Relaxed structures from a DFT study of Rh on In's site in InSb (F-43m)

They can include metastable forms and reference structures, such as a clean host or a free molecule. Learned potentials proposed many of the starting structures, and made any amorphous part.

A periodic cell (In26RhSb27), relaxed in r2SCAN+rVV10:
54
Lattice="9.7811 0 -9.7811 0 9.7811 -9.7811 9.7811 9.7811 0" pbc="T T T"
In 13.012 12.965 -19.507
Sb 18.119 18.16 -18.127
Sb 11.356 11.137 -17.972
Sb 14.681 14.687 -17.948
In 9.77 6.619 -16.346
In 9.837 12.971 -16.321
In 16.312 13.071 -16.309
In 13.051 16.297 -16.298
In 13.095 9.787 -16.245
Sb 11.431 8.143 -14.65
Sb 14.67 11.462 -14.672
Sb 11.405 14.687 -14.661
Sb 17.948 14.685 -14.676
Sb 14.673 17.941 -14.669
Sb 8.161 11.414 -14.65
In 13.015 6.473 -13.015
In 9.788 9.77 -13.026
In 13.038 13.071 -13.026
In 16.296 16.295 -13.041
Sb 11.39 4.806 -11.39
Sb 8.157 8.129 -11.405
Sb 14.65 8.134 -11.428
Sb 17.975 11.1 -11.383
Sb 4.91 11.41 -11.396
Sb 11.407 11.421 -11.409
Sb 8.161 14.713 -11.407
Sb 14.667 14.686 -11.384
Sb 11.212 18.159 -11.228
Rh 9.779 0.15 -9.784
In 9.781 6.484 -9.78
In 3.207 6.621 -9.781
In 16.354 6.613 -9.766
In 6.538 9.77 -9.771
In 13.024 9.765 -9.792
In 16.341 12.952 -9.82
In 9.779 13.063 -9.783
Sb 8.172 4.806 -8.17
Sb 11.404 8.128 -8.156
Sb 8.153 11.421 -8.153
Sb 14.647 11.405 -8.163
Sb 11.4 14.707 -8.156
Sb 4.912 8.144 -8.13
In 6.558 0.043 -6.553
In 3.252 3.296 -6.529
In 6.545 6.472 -6.547
In 9.771 9.767 -6.534
Sb 4.891 4.886 -4.889
Sb 8.135 8.13 -4.913
Sb 11.402 11.408 -4.915
In 6.454 9.763 -3.333
In 3.227 0.043 -3.223
In 6.533 3.294 -3.243
In 9.807 6.609 -3.217
In 9.739 12.96 -3.23

A periodic cell (In26RhSb27, charge +2), relaxed in r2SCAN+rVV10:
54
Lattice="9.7811 0 -9.7811 0 9.7811 -9.7811 9.7811 9.7811 0" pbc="T T T"
Sb 11.17 11.233 -18.107
Sb 14.658 14.645 -17.968
Sb 18.052 18.093 -18
In 9.805 6.557 -16.297
In 12.991 9.809 -16.327
Sb 14.676 11.434 -14.685
Sb 11.423 14.637 -14.697
Sb 17.924 14.643 -14.678
Sb 14.67 17.874 -14.683
Sb 11.41 8.166 -14.648
Sb 8.138 11.403 -14.616
In 9.774 9.769 -13.004
In 13.035 13.035 -13.03
In 16.307 16.273 -13.036
Sb 11.41 4.904 -11.424
Sb 8.134 8.13 -11.412
Sb 14.691 8.175 -11.42
Sb 4.897 11.393 -11.409
Sb 11.411 11.405 -11.409
Sb 14.678 14.642 -11.405
Sb 8.179 14.693 -11.404
Sb 11.293 18.081 -11.374
Sb 18.161 11.248 -11.256
In 6.571 3.219 -9.756
In 9.775 6.524 -9.79
In 3.226 6.569 -9.79
In 16.338 6.572 -9.79
In 6.525 9.766 -9.781
In 13.033 9.771 -9.79
In 9.783 13.035 -9.79
Rh 9.781 19.453 -9.803
Sb 8.146 4.9 -8.155
Sb 11.413 8.134 -8.174
Sb 4.864 8.169 -8.156
Sb 8.148 11.407 -8.176
Sb 14.662 11.395 -8.166
Sb 11.387 14.69 -8.177
In 3.275 3.313 -6.559
In 13.033 6.498 -6.553
In 9.785 9.778 -6.567
In 6.527 13.043 -6.556
In 6.508 0.048 -6.491
In 9.716 3.241 -6.519
In 6.487 6.536 -6.522
Sb 11.425 11.409 -4.96
Sb 4.891 4.887 -4.893
Sb 8.151 8.167 -4.933
In 3.277 0.048 -3.305
In 0.066 3.246 -3.277
In 3.294 6.537 -3.267
In 9.765 6.548 -3.292
In 6.514 3.306 -3.227
In 6.574 9.807 -3.242
In 3.2 3.215 -0.038

A periodic cell (In26RhSb27, charge -2), relaxed in r2SCAN+rVV10:
54
Lattice="9.7811 0 -9.7811 0 9.7811 -9.7811 9.7811 9.7811 0" pbc="T T T"
In 12.961 12.987 -19.481
Sb 18.177 17.983 -18.161
Sb 11.202 11.214 -18.124
Sb 14.646 14.673 -17.945
In 12.947 9.875 -16.383
In 9.863 12.996 -16.371
In 16.429 19.528 -16.431
In 16.258 13.039 -16.292
In 13.066 16.316 -16.283
Sb 11.417 8.135 -14.712
Sb 8.171 11.404 -14.709
Sb 14.644 11.367 -14.697
Sb 11.41 14.672 -14.697
Sb 17.891 14.69 -14.682
Sb 14.658 18.028 -14.682
In 9.793 9.761 -13.065
In 6.502 12.998 -13.053
In 13.057 13.041 -13.079
In 16.259 16.335 -13.071
In 13.043 6.547 -13.027
In 16.35 9.883 -13.009
In 19.462 13.042 -13.006
In 9.813 16.298 -13.01
Sb 11.414 4.863 -11.424
Sb 8.148 8.142 -11.413
Sb 14.727 8.149 -11.422
Sb 4.843 11.397 -11.392
Sb 11.419 11.406 -11.424
Sb 8.129 14.639 -11.434
Sb 14.655 14.692 -11.43
Sb 18.082 11.26 -11.292
Sb 11.144 17.996 -11.192
In 16.351 13.023 -9.883
In 9.779 6.487 -9.781
In 6.494 9.76 -9.77
In 13.066 9.763 -9.799
Rh 19.513 9.777 -9.816
In 9.782 13.042 -9.779
In 12.967 16.322 -9.817
In 6.572 16.309 -9.744
Sb 8.137 4.859 -8.15
Sb 11.408 8.146 -8.157
Sb 14.715 11.408 -8.187
Sb 4.834 8.142 -8.149
Sb 8.136 11.405 -8.144
Sb 11.432 14.637 -8.123
In 9.744 16.303 -6.559
In 6.523 6.545 -6.534
In 9.767 9.764 -6.5
In 13.068 12.996 -6.505
Sb 4.892 4.89 -4.89
Sb 8.139 8.14 -4.854
Sb 11.374 11.422 -4.859
In 12.897 9.752 -3.145

A periodic cell (In26RhSb27, charge -2, net moment 2 μB), relaxed in r2SCAN+rVV10:
54
Lattice="9.7811 0 -9.7811 0 9.7811 -9.7811 9.7811 9.7811 0" pbc="T T T"
In 12.996 12.96 -19.488
In 16.361 16.381 -19.486
Sb 18.099 18.141 -18.107
Sb 11.309 11.211 -18.025
Sb 14.667 14.671 -17.955
In 19.489 16.385 -16.36
In 13.034 9.826 -16.308
In 9.852 12.961 -16.339
In 16.289 13.064 -16.29
In 13.047 16.278 -16.299
In 16.344 19.529 -16.342
Sb 11.415 8.141 -14.684
Sb 8.14 11.417 -14.673
Sb 14.67 11.41 -14.673
Sb 11.394 14.669 -14.676
Sb 17.956 14.667 -14.667
Sb 14.675 17.923 -14.67
In 9.786 9.779 -13.052
In 13.057 13.065 -13.051
In 13.019 6.512 -13.016
In 16.306 9.825 -13.037
In 19.5 12.955 -12.994
In 6.537 13.068 -13.018
In 16.302 16.275 -13.042
In 9.86 16.376 -12.989
In 13.001 19.527 -13
Sb 11.406 4.824 -11.404
Sb 8.155 8.139 -11.407
Sb 14.685 8.14 -11.416
Sb 4.883 11.415 -11.416
Sb 11.413 11.421 -11.413
Sb 8.157 14.73 -11.407
Sb 14.678 14.67 -11.383
Sb 18.034 11.192 -11.313
Sb 11.232 18.139 -11.251
In 12.978 16.387 -9.852
Rh 9.787 0.091 -9.779
In 9.783 6.478 -9.779
In 6.509 9.777 -9.776
In 13.053 9.777 -9.785
In 16.353 12.955 -9.841
In 9.779 13.073 -9.782
Sb 8.159 4.825 -8.153
Sb 11.407 8.139 -8.153
Sb 11.402 14.727 -8.157
Sb 4.876 8.141 -8.146
Sb 8.149 11.42 -8.149
Sb 14.672 11.415 -8.142
In 3.244 3.293 -6.537
In 6.543 6.512 -6.542
In 9.776 9.777 -6.506
Sb 4.891 4.899 -4.888
Sb 8.145 8.139 -4.877
Sb 11.422 11.416 -4.89

A periodic cell (In26RhSb27, charge -4), relaxed in r2SCAN+rVV10 with forces of up to 0.19 eV/Å left:
54
Lattice="9.7811 0 -9.7811 0 9.7811 -9.7811 9.7811 9.7811 0" pbc="T T T"
In 12.955 12.94 -19.459
In 16.381 16.408 -19.398
Sb 11.175 11.174 -18.174
Sb 14.655 14.646 -17.973
Sb 18.044 18.206 -18.011
In 12.953 9.903 -16.394
In 9.89 12.939 -16.388
In 19.413 16.377 -16.36
In 16.262 13.067 -16.251
In 13.021 16.231 -16.323
In 16.281 19.5 -16.271
Sb 11.397 8.16 -14.73
Sb 14.672 11.353 -14.67
Sb 8.127 11.452 -14.689
Sb 11.366 14.653 -14.687
Sb 14.681 17.815 -14.666
Sb 17.987 14.626 -14.63
In 9.782 9.797 -13.076
In 13.084 13.066 -13.087
In 13.082 19.495 -13.054
In 13.031 6.594 -13.013
In 6.573 13.118 -12.993
In 16.333 16.22 -13.016
In 9.941 16.413 -12.957
In 16.407 9.935 -12.926
In 19.479 12.91 -12.932
Sb 11.432 4.851 -11.428
Sb 8.157 8.151 -11.406
Sb 14.74 8.175 -11.389
Sb 11.418 11.439 -11.417
Sb 4.883 11.453 -11.431
Sb 14.715 14.623 -11.366
Sb 8.176 14.81 -11.382
Sb 11.338 18.202 -11.293
Sb 18.198 11.162 -11.133
In 16.409 12.922 -9.857
In 12.996 16.373 -9.932
In 9.779 6.458 -9.78
In 6.494 9.796 -9.775
In 13.079 9.802 -9.773
In 9.786 13.104 -9.777
Rh 9.799 19.412 -9.762
Sb 4.839 8.158 -8.162
Sb 11.405 8.15 -8.159
Sb 11.401 14.798 -8.165
Sb 8.135 4.855 -8.119
Sb 8.149 11.441 -8.139
Sb 14.688 11.452 -8.112
In 3.229 3.338 -6.545
In 6.55 6.596 -6.517
In 9.794 9.801 -6.481
Sb 4.897 4.946 -4.878
Sb 11.454 11.444 -4.862
Sb 8.174 8.184 -4.815

A periodic cell (In26RhSb27, charge -3, net moment 1 μB), relaxed in r2SCAN+rVV10:
54
Lattice="9.7811 0 -9.7811 0 9.7811 -9.7811 9.7811 9.7811 0" pbc="T T T"
In 12.978 12.982 -19.469
In 16.371 16.357 -19.455
Sb 11.232 11.237 -18.102
Sb 18.137 18.087 -18.107
Sb 14.661 14.667 -17.94
In 12.972 9.882 -16.368
In 9.874 12.987 -16.36
In 16.387 19.505 -16.364
In 16.269 13.052 -16.265
In 13.06 16.289 -16.285
In 19.476 16.344 -16.349
Sb 11.407 8.153 -14.712
Sb 8.153 11.433 -14.692
Sb 14.672 11.362 -14.67
Sb 11.407 14.669 -14.681
Sb 17.939 14.668 -14.653
Sb 14.679 17.954 -14.664
In 9.791 9.789 -13.063
In 13.078 13.052 -13.072
In 13.036 6.575 -13.014
In 16.382 9.894 -12.961
In 19.485 12.994 -12.975
In 6.539 13.063 -13.019
In 16.296 16.291 -13.042
In 9.889 16.356 -12.976
In 12.978 19.509 -12.96
Sb 11.427 4.867 -11.414
Sb 8.158 8.153 -11.404
Sb 14.73 8.159 -11.394
Sb 4.87 11.429 -11.405
Sb 11.424 11.425 -11.412
Sb 8.159 14.725 -11.405
Sb 14.688 14.668 -11.398
Sb 18.123 11.249 -11.231
Sb 11.23 18.092 -11.213
In 16.377 12.99 -9.859
In 12.99 16.351 -9.864
Rh 9.784 0.006 -9.776
In 9.788 6.489 -9.771
In 6.505 9.789 -9.767
In 13.078 9.791 -9.775
In 9.791 13.081 -9.772
Sb 4.851 8.156 -8.151
Sb 8.146 4.868 -8.131
Sb 11.417 8.155 -8.144
Sb 8.153 11.427 -8.134
Sb 14.714 11.429 -8.14
Sb 11.428 14.713 -8.134
In 3.275 3.28 -6.513
In 6.544 6.575 -6.52
In 9.789 9.792 -6.481
Sb 4.902 4.928 -4.875
Sb 11.428 11.434 -4.853
Sb 8.167 8.16 -4.83

A periodic cell (In26RhSb27, charge -1, net moment 1 μB), relaxed in r2SCAN+rVV10:
54
Lattice="9.7811 0 -9.7811 0 9.7811 -9.7811 9.7811 9.7811 0" pbc="T T T"
In 12.989 12.98 -19.493
In 16.349 16.345 -19.546
Sb 18.14 18.066 -18.156
Sb 11.295 11.2 -18.024
Sb 14.66 14.687 -17.949
In 19.531 16.346 -16.356
In 13.026 9.815 -16.308
In 9.848 12.994 -16.336
In 16.277 13.055 -16.308
In 13.053 16.312 -16.293
Sb 11.418 8.126 -14.684
Sb 8.164 11.404 -14.685
Sb 14.656 11.414 -14.686
Sb 11.408 14.686 -14.676
Sb 17.917 14.685 -14.685
Sb 14.663 17.988 -14.68
In 9.788 9.76 -13.053
In 16.291 9.821 -13.061
In 13.043 13.053 -13.055
In 16.273 16.314 -13.061
In 13.021 6.496 -13.024
In 6.506 13.02 -13.046
In 19.483 12.993 -13.014
In 9.798 16.34 -13.011
Sb 11.395 4.825 -11.409
Sb 8.148 8.133 -11.414
Sb 14.68 8.134 -11.435
Sb 4.865 11.397 -11.397
Sb 11.41 11.406 -11.422
Sb 8.133 14.665 -11.433
Sb 14.661 14.683 -11.409
Sb 18.027 11.179 -11.334
Sb 11.17 18.066 -11.222
In 16.344 12.98 -9.854
Rh 9.776 0.078 -9.788
In 9.777 6.482 -9.786
In 6.506 9.758 -9.776
In 13.043 9.758 -9.802
In 9.769 13.042 -9.792
In 12.967 16.352 -9.81
Sb 8.154 4.827 -8.165
Sb 11.399 8.136 -8.163
Sb 8.134 11.408 -8.155
Sb 14.674 11.402 -8.18
Sb 4.865 8.132 -8.148
Sb 11.407 14.66 -8.149
In 16.383 9.784 -6.611
In 6.528 6.5 -6.55
In 9.759 9.761 -6.524
In 13.046 13.033 -6.522
Sb 4.888 4.882 -4.894
Sb 8.126 8.131 -4.893
Sb 11.379 11.41 -4.896
In 12.94 9.785 -3.189

A periodic cell (In26RhSb27, charge -1, net moment 3 μB), relaxed in r2SCAN+rVV10:
54
Lattice="9.7811 0 -9.7811 0 9.7811 -9.7811 9.7811 9.7811 0" pbc="T T T"
In 12.974 12.971 -19.554
In 16.318 16.337 -19.522
Sb 11.215 11.233 -18.13
Sb 14.64 14.638 -17.963
Sb 18.01 18.057 -18.029
In 12.973 9.841 -16.372
In 9.796 12.971 -16.368
In 16.277 13.042 -16.302
In 13.025 16.266 -16.316
In 19.508 16.34 -16.335
Sb 11.404 8.155 -14.701
Sb 8.137 11.408 -14.675
Sb 14.661 11.387 -14.684
Sb 11.381 14.639 -14.699
Sb 17.935 14.642 -14.669
Sb 14.659 17.894 -14.682
In 13.04 6.544 -13.052
In 9.777 9.77 -13.053
In 13.043 13.04 -13.067
In 16.352 9.844 -12.99
In 19.532 12.984 -12.997
In 9.826 16.338 -13.02
In 16.299 16.272 -13.046
Sb 11.414 4.879 -11.433
Sb 8.146 8.134 -11.418
Sb 14.683 8.157 -11.418
Sb 4.889 11.407 -11.425
Sb 11.406 11.41 -11.423
Sb 14.675 14.642 -11.409
Sb 8.156 14.705 -11.406
Sb 11.316 18.057 -11.325
Sb 18.096 11.256 -11.24
In 9.774 6.489 -9.788
In 6.511 9.768 -9.785
In 13.037 9.771 -9.789
In 9.773 13.044 -9.789
In 16.342 12.986 -9.803
In 13.011 16.337 -9.83
Rh 9.76 19.457 -9.799
Sb 11.398 8.137 -8.161
Sb 4.865 8.154 -8.156
Sb 8.14 11.41 -8.156
Sb 14.655 11.411 -8.152
Sb 11.39 14.702 -8.169
Sb 8.132 4.879 -8.145
In 6.514 6.544 -6.517
In 9.771 9.773 -6.522
In 16.3 9.767 -6.535
In 13.019 13.07 -6.538
Sb 4.887 4.894 -4.894
Sb 8.146 8.157 -4.873
Sb 11.408 11.411 -4.901
In 13.025 9.766 -3.258
In 6.533 3.285 -3.249

A periodic cell (In26RhSb27, charge +1, net moment 1 μB), relaxed in r2SCAN+rVV10:
54
Lattice="9.7811 0 -9.7811 0 9.7811 -9.7811 9.7811 9.7811 0" pbc="T T T"
Sb 11.271 11.188 -18.046
Sb 18.049 18.109 -18.047
Sb 14.667 14.667 -17.94
In 9.782 6.589 -16.308
In 13.042 9.803 -16.286
In 9.791 12.987 -16.302
In 13.038 16.292 -16.304
Sb 14.669 11.448 -14.666
Sb 11.409 14.666 -14.665
Sb 17.93 14.665 -14.667
Sb 14.668 17.911 -14.666
Sb 11.425 8.155 -14.644
Sb 8.158 11.402 -14.627
In 16.293 9.794 -13.053
In 6.518 6.509 -13.026
In 9.785 9.763 -13.005
In 6.531 13.076 -13.012
In 13.033 13.055 -13.018
Sb 11.403 4.838 -11.399
Sb 8.156 8.12 -11.394
Sb 14.656 8.152 -11.424
Sb 4.915 11.399 -11.391
Sb 11.403 11.417 -11.4
Sb 8.163 14.709 -11.398
Sb 14.673 14.662 -11.386
Sb 18.058 11.179 -11.292
Sb 11.278 18.106 -11.299
In 9.777 6.479 -9.776
In 3.232 6.594 -9.765
In 16.325 6.587 -9.777
In 6.544 9.761 -9.768
In 13.014 9.758 -9.788
In 3.231 12.981 -9.762
In 16.33 12.976 -9.767
In 9.774 13.054 -9.779
Rh 9.776 19.541 -9.78
Sb 11.398 8.12 -8.161
Sb 8.15 11.417 -8.153
Sb 14.635 11.393 -8.158
Sb 11.388 14.704 -8.161
Sb 8.159 4.837 -8.146
Sb 4.902 8.158 -8.127
In 6.52 0.057 -6.508
In 3.246 3.299 -6.537
In 6.519 6.489 -6.519
In 9.771 9.761 -6.547
In 6.525 13.054 -6.531
Sb 4.887 4.871 -4.885
Sb 8.132 8.15 -4.909
Sb 11.4 11.402 -4.929
In 3.257 0.059 -3.259
In 3.258 6.49 -3.249
In 9.783 6.582 -3.247
In 9.781 12.988 -3.242

A periodic cell (In63RhSb64), relaxed in r2SCAN+rVV10:
128
Lattice="-13.0415 0 13.0415 0 13.0415 13.0415 -13.0415 13.0415 0" pbc="T T T"
In -3.197 0.036 3.203
In -9.796 6.547 3.247
In -3.236 6.47 3.232
In -13.05 9.896 3.199
In -6.505 9.76 3.26
Sb -4.887 4.88 4.886
Sb -8.15 8.147 4.892
Sb -11.382 11.409 4.904
Sb -14.652 14.672 4.903
In -6.519 0.013 6.523
In -6.523 6.512 6.519
In -16.292 9.794 6.521
In -9.781 9.759 6.538
In -3.262 9.756 6.498
In -13.022 13.031 6.527
In -6.522 13.029 6.519
In -16.293 16.313 6.528
Sb -4.894 8.146 8.147
Sb -8.155 4.881 8.154
Sb -11.411 8.127 8.168
Sb -14.659 11.412 8.164
Sb -8.153 11.404 8.152
Sb -17.924 14.675 8.163
Sb -11.406 14.677 8.156
Sb -14.663 17.946 8.16
In -9.841 0.036 9.842
In -9.81 6.47 9.805
In -3.247 6.547 9.793
In -19.564 9.794 9.794
In -13.041 9.766 9.79
In -6.541 9.757 9.779
In -16.291 13.041 9.792
In -9.781 13.039 9.781
In -19.559 16.312 9.793
In -13.033 16.311 9.787
Sb -11.432 4.805 11.432
Sb -14.664 8.129 11.419
Sb -8.171 8.124 11.412
Sb -17.918 11.412 11.424
Sb -11.411 11.407 11.412
Sb -4.906 11.406 11.382
Sb -21.184 14.669 11.434
Sb -14.665 14.682 11.417
Sb -8.156 14.677 11.407
Sb -17.921 17.945 11.419
Sb -11.415 17.955 11.417
Sb -14.666 21.237 11.414
Rh -13.046 0.191 13.037
In -13.043 6.476 13.04
In -16.292 9.766 13.042
In -9.791 9.766 13.041
In -22.892 9.899 13.039
In -3.187 9.899 13.044
In -13.04 13.04 13.042
In -6.529 13.03 13.022
In -3.207 16.2 12.992
In -9.786 16.312 13.035
In -13.04 19.601 13.043
In -19.555 13.03 13.061
In -22.876 16.206 13.097
In -16.295 16.31 13.05
In -19.555 19.574 13.054
Sb -14.457 24.696 14.468
Sb -24.489 14.386 14.648
Sb -14.649 4.804 14.653
Sb -17.914 8.127 14.672
Sb -11.418 8.127 14.664
Sb -21.181 11.411 14.702
Sb -14.67 11.407 14.672
Sb -8.162 11.411 14.661
Sb -17.926 14.677 14.677
Sb -11.415 14.682 14.667
Sb -4.9 14.665 14.654
Sb -21.21 17.908 14.674
Sb -8.159 17.947 14.666
Sb -14.665 17.955 14.667
Sb -11.415 21.242 14.672
Sb -17.888 21.251 14.653
In -13.041 9.766 16.292
In -6.513 9.798 16.293
In -16.3 13.039 16.302
In -9.79 13.042 16.292
In -26.027 16.211 16.259
In -19.545 16.317 16.311
In -13.047 16.312 16.297
In -6.526 16.311 16.29
In -22.815 19.564 16.309
In -16.289 19.598 16.295
In -22.751 13.055 16.377
Sb -14.67 8.123 17.911
Sb -17.931 11.404 17.929
Sb -11.421 11.411 17.92
Sb -14.674 14.678 17.927
Sb -8.156 14.673 17.925
Sb -24.447 17.91 17.918
Sb -11.417 17.947 17.924
Sb -17.917 17.967 17.926
Sb -21.184 21.21 17.936
Sb -14.653 21.248 17.898
Sb -17.894 24.471 17.901
Sb -21.152 14.705 17.972
In -9.786 9.798 19.566
In -13.06 13.03 19.554
In -22.811 16.317 19.582
In -16.305 16.314 19.551
In -9.791 16.312 19.554
In -26.068 19.575 19.568
In -19.558 19.576 19.566
In -13.056 19.572 19.559
Sb -14.697 11.401 21.174
Sb -17.97 14.699 21.152
Sb -11.426 14.668 21.179
Sb -14.671 17.908 21.211
Sb -21.195 17.967 21.209
Sb -24.465 21.248 21.231
Sb -17.932 21.206 21.195
Sb -21.224 24.471 21.23
In -16.375 13.044 22.743
In -19.57 16.312 22.82
In -22.827 19.597 22.837
In -16.305 19.556 22.821
In -13.03 9.894 22.887
In -13.09 16.208 22.864
Sb -14.637 14.39 24.471
Sb -17.908 17.904 24.456
Sb -21.228 21.25 24.476
Sb -24.663 24.696 24.66
In -19.564 19.57 26.069

A periodic cell (In63RhSb64, charge -1, net moment 1 μB), relaxed in r2SCAN+rVV10:
128
Lattice="-13.0415 0 13.0415 0 13.0415 13.0415 -13.0415 13.0415 0" pbc="T T T"
In -6.526 9.778 3.25
In -16.184 13.046 3.151
Sb -4.883 4.88 4.884
Sb -8.15 8.143 4.891
Sb -11.389 11.403 4.872
Sb -14.636 14.671 4.87
In -6.52 6.509 6.518
In -16.297 9.794 6.508
In -9.784 9.776 6.522
In -13.017 13.027 6.501
In -16.286 16.287 6.505
Sb -4.891 8.144 8.147
Sb -14.658 11.414 8.149
Sb -8.143 11.402 8.147
Sb -11.401 14.671 8.143
Sb -14.667 17.929 8.143
Sb -8.155 4.881 8.154
Sb -11.404 8.135 8.157
Sb -17.93 14.671 8.154
In -9.803 6.485 9.804
In -19.579 9.797 9.786
In -13.041 9.769 9.781
In -6.516 9.777 9.787
In -16.298 13.033 9.784
In -9.77 13.04 9.775
In -19.582 16.285 9.797
In -13.03 16.302 9.777
In -16.3 19.557 9.781
Sb -11.424 4.828 11.425
Sb -14.665 8.136 11.415
Sb -8.156 8.136 11.406
Sb -17.934 11.415 11.424
Sb -11.405 11.406 11.407
Sb -4.864 11.408 11.388
Sb -21.221 14.667 11.442
Sb -14.67 14.676 11.412
Sb -8.137 14.672 11.404
Sb -17.94 17.927 11.413
Sb -11.412 17.944 11.412
Sb -14.677 21.201 11.398
Rh -13.041 0.117 13.037
In -13.04 6.482 13.04
In -16.302 9.768 13.04
In -9.778 9.77 13.043
In -13.04 13.036 13.04
In -6.495 13.028 13.019
In -16.305 16.302 13.05
In -9.774 16.304 13.031
In -13.04 19.59 13.04
In -19.585 13.026 13.061
In -22.886 16.234 13.118
In -19.557 19.57 13.053
In -16.225 22.894 13.056
Sb -14.425 24.602 14.449
Sb -24.547 14.46 14.604
Sb -4.861 14.669 14.64
Sb -14.653 4.827 14.659
Sb -17.927 8.136 14.676
Sb -11.415 8.136 14.666
Sb -21.221 11.408 14.691
Sb -14.675 11.406 14.673
Sb -8.146 11.416 14.659
Sb -17.942 14.671 14.676
Sb -11.41 14.678 14.668
Sb -21.207 17.923 14.672
Sb -14.669 17.944 14.667
Sb -8.142 17.931 14.668
Sb -17.901 21.232 14.656
Sb -11.405 21.206 14.68
In -13.062 22.883 16.247
In -16.278 6.485 16.275
In -13.039 9.77 16.301
In -6.501 9.799 16.296
In -16.309 13.039 16.306
In -9.782 13.037 16.297
In -22.816 13.091 16.315
In -26.004 16.25 16.258
In -19.563 16.312 16.313
In -13.049 16.304 16.302
In -6.501 16.288 16.282
In -22.808 19.573 16.312
In -16.299 19.583 16.299
In -9.784 19.56 16.296
Sb -14.676 8.135 17.923
Sb -17.94 11.402 17.932
Sb -11.422 11.417 17.933
Sb -21.173 14.681 17.949
Sb -14.679 14.673 17.936
Sb -8.149 14.674 17.927
Sb -24.443 17.931 17.927
Sb -11.415 17.933 17.937
Sb -17.926 17.952 17.927
Sb -21.18 21.221 17.939
Sb -14.662 21.223 17.91
Sb -17.877 24.488 17.882
In -16.298 9.777 19.557
In -9.783 9.798 19.574
In -19.563 13.043 19.559
In -13.062 13.031 19.578
In -6.519 13.039 19.56
In -22.806 16.312 19.564
In -16.312 16.313 19.563
In -9.795 16.291 19.572
In -26.071 19.572 19.565
In -19.559 19.575 19.563
In -13.055 19.571 19.559
Sb -14.694 11.406 21.205
Sb -17.95 14.679 21.171
Sb -11.442 14.674 21.21
Sb -14.677 17.931 21.201
Sb -21.192 17.952 21.2
Sb -24.46 21.225 21.214
Sb -17.94 21.22 21.188
Sb -21.241 24.489 21.241
In -16.307 13.095 22.806
In -19.555 16.313 22.813
In -22.821 19.584 22.827
In -16.314 19.571 22.813
In -9.897 13.046 22.926
In -13.115 16.251 22.867
In -26.066 22.885 22.875
Sb -14.576 14.466 24.52
Sb -17.914 17.923 24.453
Sb -21.218 21.23 24.467
Sb -24.693 24.601 24.674
In -16.236 16.236 26.007
In -19.564 19.57 26.067
In -22.896 22.892 26.061

A periodic cell (In63RhSb64), relaxed in r2SCAN+rVV10:
128
Lattice="-13.0415 0 13.0415 0 13.0415 13.0415 -13.0415 13.0415 0" pbc="T T T"
Rh -0.019 0.041 0.023
In -3.246 6.482 3.247
In -13.053 9.852 3.223
In -16.252 13.036 3.215
In -9.782 6.534 3.254
In -6.509 9.761 3.258
Sb -4.888 4.876 4.887
Sb -8.147 8.146 4.896
Sb -11.397 11.417 4.893
Sb -14.659 14.667 4.887
In -6.521 0.01 6.523
In -13.045 6.53 6.515
In -6.521 6.503 6.521
In -16.301 9.796 6.521
In -9.782 9.764 6.534
In -3.258 9.76 6.506
In -13.033 13.041 6.525
In -6.521 13.025 6.521
In -16.292 16.301 6.524
Sb -4.894 8.146 8.146
Sb -8.154 4.877 8.153
Sb -11.413 8.135 8.163
Sb -14.662 11.41 8.16
Sb -8.153 11.408 8.157
Sb -17.923 14.669 8.158
Sb -11.407 14.679 8.156
Sb -14.664 17.941 8.155
In -9.832 0.01 9.832
In -9.793 6.486 9.794
In -3.254 6.536 9.785
In -19.57 9.799 9.785
In -13.044 9.769 9.792
In -6.529 9.764 9.785
In -16.293 13.038 9.792
In -9.784 13.043 9.787
In -19.555 16.302 9.788
In -13.034 16.312 9.789
Sb -11.417 4.843 11.417
Sb -14.667 8.127 11.416
Sb -8.16 8.133 11.413
Sb -17.926 11.41 11.422
Sb -11.41 11.403 11.415
Sb -4.888 11.417 11.397
Sb -21.193 14.673 11.423
Sb -14.666 14.677 11.416
Sb -8.153 14.678 11.409
Sb -17.925 17.941 11.416
Sb -11.411 17.957 11.413
Sb -14.67 21.231 11.414
In -13.041 6.484 13.042
In -16.293 9.768 13.039
In -9.788 9.766 13.047
In -22.881 9.872 13.036
In -13.04 13.038 13.044
In -6.522 13.039 13.032
In -16.294 16.311 13.049
In -9.787 16.312 13.035
In -19.554 19.572 13.049
In -13.041 19.595 13.042
In -3.217 9.854 13.055
In -19.56 13.041 13.052
In -22.852 16.252 13.076
Sb -24.571 14.504 14.531
Sb -14.51 24.619 14.514
Sb -14.662 4.839 14.663
Sb -17.919 8.133 14.67
Sb -11.414 8.126 14.668
Sb -21.191 11.418 14.689
Sb -14.668 11.402 14.672
Sb -8.155 11.408 14.662
Sb -17.926 14.678 14.675
Sb -11.413 14.678 14.668
Sb -4.881 14.665 14.657
Sb -21.195 17.922 14.674
Sb -8.151 17.94 14.665
Sb -14.669 17.955 14.67
Sb -17.911 21.231 14.662
Sb -11.413 21.23 14.674
In -13.035 9.766 16.295
In -6.514 9.797 16.302
In -16.296 13.042 16.297
In -9.788 13.036 16.293
In -22.836 13.064 16.291
In -26.044 16.241 16.265
In -19.55 16.314 16.308
In -13.046 16.312 16.295
In -6.519 16.298 16.29
In -22.812 19.559 16.31
In -16.295 19.596 16.298
Sb -14.667 8.131 17.92
Sb -17.928 11.407 17.926
Sb -11.418 11.409 17.925
Sb -21.189 14.687 17.935
Sb -14.672 14.677 17.926
Sb -8.154 14.668 17.922
Sb -24.448 17.92 17.925
Sb -11.414 17.942 17.926
Sb -17.926 17.959 17.927
Sb -21.191 21.21 17.935
Sb -14.662 21.23 17.917
Sb -17.913 24.469 17.919
In -16.305 16.313 19.549
In -9.78 9.8 19.57
In -13.049 13.039 19.558
In -22.815 16.315 19.575
In -9.784 16.301 19.552
In -26.069 19.574 19.573
In -19.56 19.581 19.563
Sb -14.687 11.415 21.187
Sb -17.933 14.687 21.188
Sb -11.42 14.673 21.189
Sb -14.674 17.921 21.196
Sb -21.195 17.963 21.201
Sb -24.464 21.245 21.222
Sb -17.934 21.209 21.197
Sb -21.217 24.478 21.219
In -16.287 13.062 22.831
In -19.57 16.314 22.818
In -13.073 16.252 22.848
In -22.826 19.602 22.83
In -16.308 19.559 22.816
In -13.033 9.869 22.878
Sb -17.921 17.919 24.452
Sb -21.221 21.246 24.471
Sb -14.525 14.499 24.568
Sb -24.632 24.665 24.63
In -16.257 16.236 26.043
In -19.569 19.574 26.073
